{"formula": "Mg3ScPS3", "sg": "#123", "xc": "HSE06", "calculated band gap [eV]": 0.26}
{"formula": "ZnBeTe2", "sg": "I-42d", "xc": "r2SCAN+rVV10", "calculated band gap [eV]": 2.31}
{"formula": "YCuS2", "sg": "#156", "xc": "r2SCAN", "calculated band gap [eV]": 1.58}
{"formula": "LiBaSb", "sg": "#194", "xc": "HSE06", "calculated band gap [eV]": 1.26}
{"formula": "AlGe3Si6", "sg": "#119", "xc": "r2SCAN", "calculated band gap [eV]": 0.00}
{"formula": "chalcopyrite AgAlS2", "sg": "#122", "experimental value": "band gap = 3.13 eV (chalcopyrite)", "xc": "HSE06+D3", "calculated band gap [eV]": 3.29}
{"formula": "β-SnS", "experimental value": "SnS (Pnma): band gap = 1.06 eV (single crystal, XPS and inverse photoemission)", "xc": "HSE06 with spin-orbit coupling", "calculated band gap [eV]": 0.62}
{"formula": "K2NiF4-type Rb2ZnF4", "sg": "#139", "xc": "HSE06", "calculated band gap [eV]": 6.84}
{"formula": "NaInTe", "sg": "#63", "xc": "HSE06", "calculated band gap [eV]": 0.36}
{"formula": "YZrF7", "sg": "#11", "xc": "HSE06", "calculated band gap [eV]": 8.35}
{"formula": "LiAlF4", "sg": "#44", "xc": "r2SCAN", "calculated band gap [eV]": 7.93}
{"formula": "Bi4O7", "sg": "#62", "case": "start: r²SCAN", "experimental value": "Bi4O7 (P-1): band gap = 1.89 eV (optical gap quoted from earlier work)", "xc": "GW (G0W0@r2SCAN)", "calculated band gap [eV]": 1.79}
{"formula": "K2AgBi", "sg": "P63/mmc", "xc": "HSE06", "calculated band gap [eV]": 0.00}
{"formula": "Hg3OCl", "sg": "C2/c", "xc": "HSE06", "calculated band gap [eV]": 2.04}
{"formula": "La3Y2N", "sg": "#194", "xc": "r2SCAN", "calculated band gap [eV]": 0.00}
{"formula": "VRuAs", "sg": "#216", "xc": "HSE06", "calculated band gap [eV]": 1.16}
{"formula": "KTi2OS2", "sg": "#123", "xc": "r2SCAN", "calculated band gap [eV]": 0.00}
{"formula": "TlBa2BiS4", "sg": "#8", "xc": "r2SCAN+rVV10", "calculated band gap [eV]": 1.52}
{"formula": "CuBS2", "sg": "I-42d", "experimental value": "band gap = 3.61 eV (powder, UV-Vis diffuse reflectance)", "xc": "HSE06", "calculated band gap [eV]": 2.74}
{"formula": "BiCuSe2", "sg": "R-3m", "xc": "HSE06", "calculated band gap [eV]": 0.66}
{"formula": "CsBa2AsH2", "sg": "#164", "xc": "HSE06", "calculated band gap [eV]": 1.85}
{"formula": "CaYbZnBiAs", "sg": "#36", "xc": "HSE06", "calculated band gap [eV]": 0.60}
{"formula": "CsCuC4O4", "sg": "#8", "xc": "DD-r2SCANH with spin-orbit coupling", "calculated band gap [eV]": 5.80}
{"formula": "NH4(Cl2)Cl", "sg": "#129", "xc": "HSE06", "calculated band gap [eV]": 3.64}
{"formula": "Pt5InAs", "sg": "#123", "xc": "r2SCAN", "calculated band gap [eV]": 0.00}
{"formula": "Na2Be3Al2F14", "sg": "#2", "xc": "r2SCAN+rVV10", "calculated band gap [eV]": 7.87}
{"formula": "K2Ti(BO3)2", "sg": "#166", "xc": "r2SCAN", "calculated band gap [eV]": 2.32}
{"formula": "Sr3PdGa5", "sg": "P-62m", "xc": "PBEsol", "calculated band gap [eV]": 0.00}
{"formula": "TlBiTi2O6", "sg": "#107", "xc": "HSE06", "calculated band gap [eV]": 2.26}
{"formula": "C15 LaRh2", "sg": "#227", "experimental value": "band gap = 0 eV (a metal, no gap)", "xc": "r2SCAN", "calculated band gap [eV]": 0.00}
{"formula": "Na3BiMg2O6", "sg": "#12", "xc": "HSE06", "calculated band gap [eV]": 3.57}
{"formula": "Ca3MgSi2", "sg": "#11", "xc": "r2SCAN+rVV10", "calculated band gap [eV]": 0.15}